thiospinel FeCr4CuS8 by PBE => unit-cell edge length a 9.877 Å, density ρ 4.025 g/cc, ⟨dNN⟩ 2.304 Å; vs experiment: a = 9.901 Å (spinel, powder, ordered tetrahedral cations)
ordered Sn0.75Ge0.25S2 (P2/m, No. 10) by LDA => average volume per atom 20.7 Å³/atom
SnSSe, sheet, -1.5% uniaxial strain in its plane, at right angles to a shortest lattice vector by PW91 => theoretical bandgap 0.78 eV
cubic lead zirconium oxide by SCAN => Poisson's ratio (Voigt–Reuss–Hill average) 0.289, polycrystalline longitudinal sound velocity 5.982 km s⁻¹, polycrystalline transverse sound velocity 3.259 km s⁻¹, θD^el 446.2 K
body-centered tetragonal carbon by GFN1-xTB (tight binding) => average volume per atom 5.9 Å³/atom; vs experiment: C (Fd-3m): volume 5.67 Å³/atom (diffraction)
BiSbSeTe2, 2D sheet, under an in-plane biaxial strain of +2% by PBE => electron affinity 4.76 eV
GeS, sheet by PBE => average in-plane Young's modulus Y2D 37.18 N/m
yuanjiangite (SnAu), uniaxial [11-20] strain of -2% by WC => density of states N(E) averaged over approximately EF ± 0.2 eV 0.324 states/eV per atom, avg. Fermi velocity vF 11.53 10⁵ m/s